First-principles data

Within AM05, rhombohedral NaRhF6 in No. 148 (biaxially strained by -0.8% in the (0001) plane) is found to have a V/N of 14.6 A^3/atom.
orthorhombic Pt$_{2}$CsFr$_{3}$H$_{4}$ in Amm2 ((100) in-plane biaxial strain of +3%) was studied in r²SCAN+SOC, where its energy difference ΔE with respect to the unstrained lattice equals 4.744 meV/atom and its average in-plane stress (tensile positive) equals 0.840 GPa.
Li3InAl2Se6 in I-4 was studied in MACE-MPA-0 (machine-learned potential), where its V/N equals 24.8 A^3/atom.
Within RPA@r²SCAN, rhombohedral HfZnN$_{2}$ in R$\bar{3}$m is found to have an E$_{f}$ of -0.96 eV atom⁻¹.
Within optB88-vdW, Ga3Al2N4P in R3m (+0.5% biaxial strain in the (10-10) plane) is found to have a DOS near E$_{F}$ (about ±0.2 eV) of 0.065 states/eV per atom.
tetragonal PbSe$_{2}$ in I4/mcm was studied in GFN1-xTB (tight binding), where its minimum optical phonon frequency ω$_{min}$ at the Γ point (imaginary modes negative) equals 34.79 1/cm.
hexagonal-diamond Ge in P63/mmc (-1% uniaxial strain along [1-100]) was studied in vdW-DF3-opt2, where its V/N equals 23.0 A^3/atom. In experiments on unstrained Ge (Fd-3m), the volume is 22.64 Å³/atom (298 K, diffraction).
Within r²SCAN, orthorhombic Ge$_{7}$C$_{3}$ in Imm2 (remark: without LO-TO splitting) is found to have a highest optical phonon frequency at Γ of 617 1/cm.
Within r²SCAN, Co4FeNi3 in Im-3m is found to have a V/N of 11.0 A^3/atom.
Within r²SCAN, rhombohedral Zn$_{3}$MnZr$_{2}$ in R$\bar{3}$m is found to have a magnetic moment of 0.00 μ_B/atom.
W6IrNi in Pm-3 was studied in rev-vdW-DF2, where its theoretical band gap equals 0.00 eV.
orthorhombic RuY$_{2}$Si in Amm2 was studied in r²SCAN, where its DOS near E$_{F}$ (about ±0.2 eV) equals 0.543 states/eV per atom and its Fermi-surface average of v$_{F}$ equals 3.464 10⁵ m/s.
tetragonal In$_{3}$CuSb$_{2}$Te$_{2}$ in P$\bar{4}$m2 was studied in HSE06, where its theoretical band gap equals 0.54 eV.
triclinic ZnLiBO$_{3}$ in P$\bar{1}$ was studied in PBEsol (remark: without LO-TO splitting), where its highest optical phonon frequency at Γ equals 1276 1/cm.
Within PBEsol, Ag4Au2TaNbSe7S in Pm is found to have a hole effective mass m$_{h}$* harmonically averaged over directions of 0.527 m₀, a modulus of rigidity (Hill average) of 14.19 GPa, a Hill Young's modulus E$_{H}$ of 36.65 GPa, a highest zone-center phonon frequency of the computed cell of 372.8 1/cm, a formation energy referenced to the P$\bar{4}$m2 phases of Ag$_{4}$Au$_{2}$TaNbS$_{8}$ and Ag$_{4}$Au$_{2}$TaNbSe$_{8}$ of -2.149 meV/atom and a ν$_{H}$ of 0.292.
cubic TaCrSrBaO$_{6}$ in F$\bar{4}$3m (under 4 GPa) was studied in mTASK (remark: not the ground state), where its magnetic moment equals 0.30 μ_B/atom.
Within PET-OMat-S (machine-learned potential), triclinic Zr$_{4}$YO$_{9}$ in P1 (under 10 GPa) (remark: without LO-TO splitting) is found to have a highest optical phonon frequency at Γ of 633 1/cm.
rhombohedral Zn$_{2}$CdBeTe$_{4}$ in R3m was studied in HSE06 (remark: doubtful: it includes the strain energy of another functional's geometry), where its E$_{f}$ equals -0.53 eV atom⁻¹.
Within PBEsol, monoclinic Cu$_{2}$Co in C2/m is found to have a minimum optical phonon frequency ω$_{min}$ at the Γ point (imaginary modes negative) of 149.9 1/cm.
Within PET-MAD-S 1.6 (machine-learned potential), orthorhombic In$_{4}$PAsSb$_{2}$ in Amm2 is found to have a modulus of rigidity (Hill average) of 22.67 GPa, a Hill Young's modulus E$_{H}$ of 59.17 GPa, a ν$_{H}$ of 0.305, a Vickers hardness predicted by an empirical model of 3.423 GPa, an aggregate compressional wave velocity V$_{P}$ of 3.850 km s⁻¹ and a S-wave velocity of the polycrystalline material of 2.040 km s⁻¹.
Within LDA, rhombohedral Al$_{2}$GaLuO$_{6}$ in R3m is found to have a V/N of 10.3 A^3/atom.
Within r²SCAN, monoclinic Rb$_{5}$CsOTe$_{2}$ in Cm (remark: doubtful) is found to have a hole effective mass m$_{h}$* harmonically averaged over directions of 5.574 m₀.
triclinic H$_{2}$InBr$_{5}$ in P1 (fixed H$_{2}$GaBr$_{5}$ cell) was studied in HSE06+D3(BJ), where its theoretical band gap equals 3.99 eV.
orthorhombic AlInBa$_{2}$O$_{5}$ in Imma was studied in SCAN0, where its theoretical E$_{g}$ (direct) equals 4.306 eV.
tetragonal PtMg$_{2}$SrGe in I4mm was studied in r²SCAN+SOC, where its V/N equals 22.4 A^3/atom.
Within PET-OMat-S (machine-learned potential), tetragonal AlZn$_{2}$Rh$_{4}$Ti in P4/mmm is found to have an elastic constant C$_{44}$ of 98.16 GPa, a ν$_{H}$ of 0.295, an aggregate compressional wave velocity V$_{P}$ of 5.734 km s⁻¹, a S-wave velocity of the polycrystalline material of 3.091 km s⁻¹ and a Debye temperature from elastic wave velocities of 427.4 K.
tetragonal Zr$_{2}$La$_{2}$O$_{5}$S$_{2}$ in I4/mmm (under 6 GPa) was studied in PET-MAD-S 1.6 (machine-learned potential), where its minimum optical phonon frequency ω$_{min}$ at the Γ point (imaginary modes negative) equals 48.24 1/cm.
Within SevenNet-l3i5 (machine-learned potential), orthorhombic SnGa$_{2}$CuSr in Imm2 is found to have an E$_{f}$ of -0.38 eV atom⁻¹.
Within EAM (force field), Au2Cu3 in R-3m is found to have a V/N of 14.8 A^3/atom.
Within r²SCAN, rhombohedral KBrCl$_{2}$ in R$\bar{3}$m (shear strain of +1.5% between the [1$\bar{1}$00] and [0001] directions) is found to have a theoretical band gap of 2.68 eV.
tetragonal CdBaAsH in P4/nmm was studied in r²SCAN, where its elastic constant C$_{33}$ equals 42.77 GPa, its elastic constant C$_{44}$ equals 29.45 GPa, its ν$_{H}$ equals 0.240, its aggregate compressional wave velocity V$_{P}$ equals 3.564 km s⁻¹, its S-wave velocity of the polycrystalline material equals 2.085 km s⁻¹ and its Debye temperature from elastic wave velocities equals 240.9 K.
Within PBEsol, tetragonal AlGa$_{3}$Sb$_{4}$ in P$\bar{4}$m2 (remark: doubtful: two programs disagree under PBEsol) is found to have a lattice thermal conductivity κ$_{L}$ along c at 300 K of 28.74 W/m·K.